Computed values

Within DFT (r2SCAN), LiNbO3-type ZnTiO3 is found to have a r2SCAN electronic dielectric constant of 5.52.

Within DFT (r2SCAN), Al3 O6 Y1(110) (space group C2/c) is found to have an ionization energy of 7.41 eV.

ScMoO4 (space group P2/c) was studied in r2SCAN, with HSE06's ε∞, where its highest phonon frequency at Γ with the non-analytical term correction equals 844 cm⁻¹.

Within DFT (r2SCAN), Ge1 Hf1 Ti2 (space group Cmcm) is found to have a modulus of rigidity (G) of 76 GPa and a Young's modulus of 192 GPa.

Within DFT (r2SCAN), In8 Li1 Pd6(11-20) (space group R-3) is found to have a work function Φ of 4.01 eV.

Pt1 Sn1 Y1 (space group Pnma) was studied in DFT (r2SCAN), where its modulus of rigidity (G) equals 47 GPa and its Young's modulus equals 124 GPa.

O3 Rh2(211) (space group Pbcn) was studied in DFT (r2SCAN), where its surface energy per unit area equals 1.96 J/m2.

Ba2 Hg3 Tl3 (space group P-6m2) was studied in DFT (r2SCAN), where its D_calc equals 9.61 g/cm³, its decomposition energy (negative if stable) equals 38 meV atom⁻¹, its cohesive energy equals 1.88 eV atom⁻¹ and its D(E_F) equals 0.73 per eV per atom.

P2 S6 Sn1 (space group R3) was studied in r2SCAN+rVV10, where its D_calc equals 3.04 g/cm³, its decomposition energy (negative if stable) equals -48 meV atom⁻¹ and its cohesive energy equals 3.60 eV atom⁻¹.

Cu2 Ga1 Sc3(10-12) (space group P-3m1) was studied in DFT (r2SCAN), where its surface energy per unit area equals 1.40 J/m2.

Cd1 Rb2 Sn1 Te4 (space group I-42m) was studied in DFT (r2SCAN), where its calculated band gap equals 1.18 eV.

Within linear response in r2SCAN, Sc3 Se4 (space group Cmmm) is found to have an electron-phonon coupling strength of 0.23.

Within PBEsol, with HSE06's band energies, LiBeP (space group P4/nmm) is found to have an n-type weighted mobility μ_n(m_d*/m_0)^(3/2) of 75 cm² V⁻¹ s⁻¹, a μ_e ∥ c in a uniaxial crystal of 88 cm² V⁻¹ s⁻¹ and a valley factor for n-type carriers of 1.5.

1T'-TaTe2 (space group C2/m) was studied in r2SCAN+rVV10, where its calculated band gap equals 0.00 eV. When TaTe2 (C2/m) is measured, the band gap is 0 eV (metallic, no gap).

Within r2SCAN+rVV10, Ba3 Sn2 (space group I4/mmm) is found to have a maximum on-site magnetic moment of 0.08 μB, a magnetisation μ_0M of 0.05 T and a spin polarization ratio at the Fermi energy (absolute value) of 6 %.

Ba1 Ca2 O3 (space group P-3m1) was studied in DFT (r2SCAN), where its modulus of rigidity (G) equals 58 GPa and its Young's modulus equals 146 GPa.

wurtzite InP (space group P63mc) was studied in DD-RSH-CAM with spin-orbit coupling, where its calculated band gap equals 1.44 eV. When InP (P63mc) is measured, the band gap is 1.42 eV (nanostructure, 300 K, photoluminescence).

In1 S1 (space group P63/mmc) (gap: HSE06) was studied in r2SCAN+rVV10 with the gap of HSE06, with independent particles, where its film thickness required to reach an optical density of 3 at 193 nm equals 55 nm, its n_film(193 nm) equals 1.68 and its k (film, λ = 193 nm) equals 1.95.

tetradymite-type Hf2PTe2 was studied in DFT (r2SCAN), where its modulus of rigidity (G) equals 22 GPa and its Young's modulus equals 54 GPa.

Rh2 Sn2 Sr1 (space group P4/nmm) was studied in r2SCAN+rVV10, where its bulk elastic modulus equals 104 GPa.

The (311) surface of ZnAl5O8 (space group F-43m) was studied in DFT (r2SCAN) (remark: perhaps lowered by a distortion), where its surface energy per unit area equals 0.03 J/m2.

Ni3Pt4Ga (space group I4/mmm) was studied in DFT (r2SCAN), where its maximum on-site magnetic moment equals 0.97 μB, its magnetisation μ_0M equals 0.37 T, its spin polarization ratio at the Fermi energy (absolute value) equals 57 % and its E(lowest non-FM order) − E(FM) equals 9 meV per magnetic atom.

Ta4GaSi (space group I422) was studied in DFT (r2SCAN), where its modulus of rigidity (G) equals 132 GPa and its Young's modulus equals 329 GPa.

CuMnVO4 (space group Cmcm) was studied in r2SCAN+U with the gap of HSE06, with independent particles, where its k (film, λ = 365 nm) equals 0.75 and its n_film(365 nm) equals 2.69.